{"compound": "ordered Al0.5Ga1.5S3", "space_group": "#1", "method": "GGA-PBEsol", "volume [Å³/atom]": 21.3}
{"compound": "WO2F2", "space_group": "Pmc21", "method": "r2SCAN+rVV10", "volume [Å³/atom]": 19.2}
{"compound": "ordered Sr0.25Ca0.75O", "space_group": "#221", "system": "+1% isotropic strain within the (001) plane", "method": "r²SCAN", "volume [Å³/atom]": 14.9}
{"compound": "ordered ZrNb0.5Ta0.5N2", "space_group": "#25", "method": "GGA-PBEsol", "volume [Å³/atom]": 11.1}
{"compound": "α-YC2", "system": "-1% isotropic strain within the (001) plane", "method": "SOGGA", "volume [Å³/atom]": 13.1, "experiment": "unstrained YC2 (I4/mmm): volume = 13.95 Å³/atom (diffraction)"}
{"compound": "rhombohedral perovskite LaCuO3", "system": "+1.2% axial strain in the [11-20] direction", "method": "GGA-PBEsol", "volume [Å³/atom]": 11.3, "experiment": "unstrained LaCuO3 (R-3c): volume = 11.54 Å³/atom (diffraction)"}
{"compound": "ordered Mg0.75Zn0.25O", "space_group": "#221", "method": "r²SCAN", "volume [Å³/atom]": 9.4}
{"compound": "Nb3WMo6", "space_group": "#38", "method": "GGA-PBEsol", "remark": "doubtful: it relaxed to a cell whose proportions differ from the given one's by over 8%", "volume [Å³/atom]": 15.9}
{"compound": "AgMgZnGaS4", "space_group": "#82", "method": "vdW-DF3-opt2", "volume [Å³/atom]": 21.3}
{"compound": "GaAl2NAs2", "space_group": "#8", "method": "HSE", "volume [Å³/atom]": 18.7}
{"compound": "Ag5Sn", "space_group": "#155", "method": "r²SCAN", "volume [Å³/atom]": 18.2}
{"compound": "Ca2InCuP2", "space_group": "#187", "method": "GGA-PBEsol", "volume [Å³/atom]": 20.9}
{"compound": "SrRhAs", "space_group": "#194", "method": "rSCAN", "volume [Å³/atom]": 23.2}
{"compound": "VGe2", "space_group": "I4/mmm", "method": "optB88-vdW", "volume [Å³/atom]": 15.5}
{"compound": "Mn3InC", "space_group": "#221", "method": "r²SCAN", "volume [Å³/atom]": 13.5}
{"compound": "La2HfN", "space_group": "Immm", "method": "HSE", "volume [Å³/atom]": 26.2}
{"compound": "SrO2", "space_group": "#63", "method": "OFR2", "volume [Å³/atom]": 17.1, "experiment": "SrO2 (I4/mmm): volume = 13.76 Å³/atom (diffraction)"}
{"compound": "rutile-type ZrO2", "space_group": "P42/mnm", "method": "SCAN", "volume [Å³/atom]": 12.8, "experiment": "ZrO2 (P21/c): volume = 11.70 Å³/atom (diffraction)"}
{"compound": "MgHg6Se5Te2", "space_group": "#160", "method": "GGA-PBEsol", "volume [Å³/atom]": 30.1}
{"compound": "B82-Zr2Al", "method": "r²SCAN", "volume [Å³/atom]": 20.6}
{"compound": "Ag2CaSnSe4", "space_group": "#121", "method": "SevenNet-l3i5 (machine-learned potential)", "volume [Å³/atom]": 30.3}
{"compound": "InCuOS", "space_group": "#166", "method": "r²SCAN", "volume [Å³/atom]": 14.6}
{"compound": "Au", "space_group": "#225", "system": "+1.5% axial strain in the [001] direction", "method": "OFR2", "remark": "doubtful: the k-mesh, or the interpolation on it, may be too coarse", "volume [Å³/atom]": 17.2, "experiment": "unstrained Au (Fm-3m): volume = 16.88 Å³/atom (293 K, diffraction)"}
{"compound": "ordered CuIn0.5Ga0.5Se2", "space_group": "#82", "method": "WC", "volume [Å³/atom]": 23.9}